{"formula": "ZnAl4As4S", "sg": "R3m, no. 160", "case": "biaxial ε∥ = -1.2%, (0001) plane", "xc": "DFT-HSE06", "theoretical direct band gap [eV]": 2.276, "hole conductivity effective mass (directional harmonic mean) [m_0]": 0.330, "elastic strain energy [meV per atom]": 3.384, "average in-plane normal stress (+ tensile, − compressive) [GPa]": -2.049}
{"formula": "Sn2HfS6", "case": "sheet, on the lattice of Sn2PtS6", "xc": "DFT-PBEsol", "remark": "without LO-TO splitting", "top zone-centre optical mode [cm^-1]": 351}
{"formula": "C6H11NO2", "sg": "P-1, no. 2", "case": "+1.5% [010] uniaxial strain", "xc": "r2SCAN+D3(BJ)", "remark": "doubtful: a label or description may not fit the structure that was computed", "hole conductivity effective mass (directional harmonic mean) [m_0]": 4.246, "uniaxial stress (+ tensile, − compressive) [GPa]": 0.104}
{"formula": "Ba2FeF6", "sg": "I4/mmm, no. 139", "case": "opposite spins on successive (110) layers", "xc": "DFT-PBEsol", "mean atomic volume [A^3/atom]": 15.1}
{"formula": "CuAg3Zn2Si2S8", "sg": "P1, no. 1", "case": "+1% [010] uniaxial strain", "xc": "DFT-PBEsol", "theoretical band gap Eg [eV]": 1.24}
{"formula": "iron selenide (FeSe)", "sg": "P6_3/mmc, no. 194", "lab value": "volume 17.02 Å³/atom (diffraction)", "xc": "DFT-r2SCAN", "remark": "doubtful: it relaxed to a cell whose proportions differ from the given one's by over 8%", "mean atomic volume [A^3/atom]": 18.2}
{"formula": "Hf2ZrSe3Te3", "sg": "P3m1, no. 156", "case": "with the lattice vectors of Hf2TiSe3Te3", "xc": "HSE06+D3(BJ)", "density of electronic states g(E) within roughly 0.2 eV on either side of the Fermi level [states/eV per atom]": 0.129}
{"formula": "In3CuAl3Ge2", "sg": "P-62m, no. 189", "xc": "MACE-MPA-0 (machine-learned potential)", "ΔHf [eV atom⁻¹]": 0.06}
{"formula": "Co2MnGa", "sg": "P4/mmm, no. 123", "case": "P4/mmm ordered phase, 33% dissimilar pairs", "xc": "SOGGA", "remark": "doubtful: the result may owe much to the strain of another method's geometry", "density of electronic states g(E) within roughly 0.4 eV on either side of the Fermi level [states/eV per atom]": 0.826}
{"formula": "KNaMnCl6", "sg": "C2, no. 5", "case": "spiral magnetic structure, 120° turn angle", "xc": "DFT-HSE06", "largest atomic spin magnetic moment [Bohr magnetons]": 3.074, "energy relative to the solution from a ferromagnetic initial guess [meV per Mn atom]": 1.117}
{"formula": "Sc4AsS4", "sg": "I4/m", "xc": "MS1", "density of electronic states g(E) within roughly 0.2 eV on either side of the Fermi level [states/eV per atom]": 0.279}
{"formula": "AgInBi", "sg": "R3m, no. 160", "xc": "DFT-r2SCAN", "ΔHf [eV atom⁻¹]": 0.13}